MnGeF6 in P-1 | HSE | calculated band gap: 5.17 eV
Na6CdSn2 in C2/m | GGA-PBEsol | volume: 28.4 Å³ per atom
TiMnPdCd in Pmmm | DFT-LDA (remark: doubtful) | density of states within about 0.2 eV of the Fermi level: 0.816 states/eV per atom | mean Fermi velocity: 2.522 10⁵ m/s | spin polarisation near the Fermi level: -62.43 % | largest spin moment on one atom: 2.189 μB
Mo3VS8 in P63/mmc | r²SCAN+SOC (remark: doubtful: it includes the strain energy of another functional's geometry) | energy relative to the Pmm2 order: 2.660 meV/atom
Hf2SnSSe5 in P3m1, biaxially strained by -1% in the (0001) plane | rev-vdW-DF2 | volume: 24.6 Å³ per atom
SrVS3 in Pm-3m, on the lattice of SrSiS3 | r²SCAN | magnetic moment: 0.20 μB per atom
C6H7NSe3 in P21/m | SG4 | electron effective mass: 1.93 electron masses
WPt7 in Fm-3m | r²SCAN | longitudinal speed of sound in a polycrystal: 4.314 km/s | transverse speed of sound in a polycrystal: 1.912 km/s | elastic Debye temperature: 258.6 K
Cu2TiSeTe2 in Cmc21 | GGA-PBEsol | volume: 20.4 Å³ per atom
MgZn2O3 in P-3m1, biaxially strained by +0.8% in the (0001) plane | PBEsol+U | calculated band gap: 2.28 eV; vs expt.: MgZn2O3 (alloy, P63mc): band gap = 3.99 eV (film, optical transmission)
LaCuO2 in P63/mmc | GGA-PBEsol | lowest optical phonon at the zone centre (negative if imaginary): 29.52 cm⁻¹
Rh4NiCu in P3m1, uniaxial strain ∥ [0001]: -2.4% | vdW-DF-cx | magnetic moment: 0.23 μB per atom
rock-salt neptunium bismuthide | MS-PBEl | formation energy: 0.35 eV per atom
BeAg2SnTe4 in P1 | r²SCAN | volume: 30.5 Å³ per atom
scheelite-type calcium tungstate | SCAN | calculated band gap: 4.54 eV
Mg2ZnAl in P63/mmc | WC (remark: doubtful) | density of states within about 0.2 eV of the Fermi level: 0.327 states/eV per atom